With LDA, we obtain for LuSe (P63mc) a computed band-gap energy of 0.00 eV.

With rSCAN, we obtain for tetragonal HO (#92) a computed band-gap energy of 4.85 eV.

As measured, Ga2AlN3 (alloy, P63mc) has a band gap of 4.09 eV (film, photoluminescence peak). With GGA-PBE, we obtain for trigonal Ga2AlN3 (#156) a computed band-gap energy of 2.19 eV.

Calculations on orthorhombic ordered InSe0.5S0.5 (#31) (under biaxial strain of +0.8% in the (001) plane) with r²SCAN yield a computed band-gap energy of 1.63 eV.

With GGA-PBE, we obtain for Na2FeCdAs2 (P-4m2) (spins alternating (110) planes) a computed band-gap energy of 0.00 eV.

With r²SCAN, we obtain for a 2D sheet of PtTaS3Se (in-plane strain: +2%, biaxial) a computed band-gap energy of 0.00 eV.

In experiments on Ba0.5Sr0.5TiO3 (alloy, Pm-3m), the optical gap is 3.96 eV (film). With GGA-PBEsol, we obtain for cubic ordered Ba0.5Sr0.5TiO3 (#225) a computed band-gap energy of 1.82 eV.

With PBE0, we obtain for tetragonal AlSc4YN6 (#99) (remark: doubtful: the step to a band edge, which was taken from another method's bands, may not hold here) a computed band-gap energy of 1.31 eV.

With rev-vdW-DF2, we obtain for trigonal Nb2ZrN3 (#164) a computed band-gap energy of 0.00 eV.

With r²SCAN, we obtain for SnSi5C6 (P3m1) a computed band-gap energy of 1.04 eV.

With GGA-PBE, we obtain for defect chalcopyrite CdAl2Te4 (I-4) a computed band-gap energy of 1.62 eV.

In experiments on SiC (hexagonal, P63mc), the band gap is 2.86 eV (single crystal). Calculations on rhombohedral SiC (#166) with HSE03 yield a computed band-gap energy of 0.91 eV.